Calculated properties

Within r2SCAN+U, LiMnTiO4 (space group C2/m) is found to have a volume of 10.7 Å³ per atom.
PdPtF8 (space group #5) was studied in r2SCAN, where its volume equals 12.6 Å³ per atom.
HfTaCo4Al2 (space group R-3m) was studied in r2SCAN, where its volume equals 13.2 Å³ per atom.
Within r2SCAN+rVV10, GdI2 (space group #13) is found to have a volume of 36.7 Å³ per atom.
Within r2SCAN, Li3MgTaO5 (space group #2) is found to have a volume of 9.4 Å³ per atom.
Within r2SCAN, ScNi2Ge3 (space group I4/mmm) is found to have a volume of 15.5 Å³ per atom.
Within r2SCAN, CuO (space group I4/mmm) is found to have a volume of 10.4 Å³ per atom. In the lab, CuO (C2/c) shows a volume of 10.11 Å³/atom (diffraction).
Ca5Ir3O12 (space group P-62m) was studied in PBE, where its volume equals 12.5 Å³ per atom.
Within r2SCAN+rVV10, Li2S (space group #189) is found to have a volume of 14.1 Å³ per atom. Experiment gives Li2S (Fm-3m) a volume of 15.62 Å³/atom (diffraction).
HfMn2Rh3 (space group #164) was studied in r2SCAN, where its volume equals 15.1 Å³ per atom.
Within r2SCAN+rVV10, Ca2Cr2Si2C (space group I4/mmm) is found to have a volume of 17.1 Å³ per atom.
Within r2SCAN, TiVN2 (space group Fd-3m) is found to have a volume of 9.3 Å³ per atom.
Ta2Co (space group #140) was studied in PBE, where its volume equals 15.6 Å³ per atom. As measured, it has a volume of 15.49 Å³/atom (diffraction).
La2CCl (space group R-3m) was studied in PBE, where its volume equals 23.8 Å³ per atom. Experimentally, it has a volume of 23.54 Å³/atom (diffraction).
Within HSEsol, BaHgSe2 (space group #26) is found to have a volume of 30.5 Å³ per atom. In the lab, it shows a volume of 30.76 Å³/atom (153 K, diffraction).
Within r2SCAN+D4, PNH3Cl3 (space group #11) (no spin) is found to have a volume of 16.4 Å³ per atom.
LuPdSn (space group #216) was studied in r2SCAN, where its volume equals 23.1 Å³ per atom.
LiLu5Ti2O12 (space group #2) was studied in r2SCANh, where its volume equals 11.4 Å³ per atom.
Tl2AlF5 (space group #123) was studied in r2SCAN, where its volume equals 15.6 Å³ per atom. As measured, Tl2AlF5 (Cmcm) has a volume of 19.32 Å³/atom (diffraction).
KBaLaI6 (space group #43) was studied in r2SCAN, where its volume equals 54.8 Å³ per atom.
Within r2SCAN, LaAg2 (space group #74) is found to have a volume of 24.4 Å³ per atom.
Within r2SCAN+rVV10, Si16Sb2As36Te9 (space group P-3) (no spin) is found to have a volume of 25.6 Å³ per atom.
Al2Te3 (space group Cc) was studied in r2SCAN+rVV10, where its volume equals 31.9 Å³ per atom.
Within PBE+D3, Ga(BH4)Cl2 (space group #11) is found to have a volume of 16.4 Å³ per atom.
Within r2SCAN, LuTaN (space group P4/nmm) (no spin) is found to have a volume of 15.0 Å³ per atom.
Lu2Sc5Cr3N10 (space group #5) was studied in HSE06+D3, where its volume equals 10.6 Å³ per atom.
Within r2SCAN, Rb2BeCo2O4 (space group #134) is found to have a volume of 14.9 Å³ per atom.
LiZnMn2S4 (space group #7) was studied in r2SCAN, where its volume equals 20.5 Å³ per atom.
NaCuMn3Se4 (space group Pmm2) was studied in r2SCAN, where its volume equals 24.3 Å³ per atom.
Within r2SCAN, LiSb(BO3)2 (space group #176) is found to have a volume of 10.1 Å³ per atom.
RuC3O3I2 (space group #12) was studied in r2SCAN+rVV10, where its volume equals 21.5 Å³ per atom.
Within r2SCAN+rVV10, Pr5Th3S6 (space group R-3m) is found to have a volume of 26.6 Å³ per atom.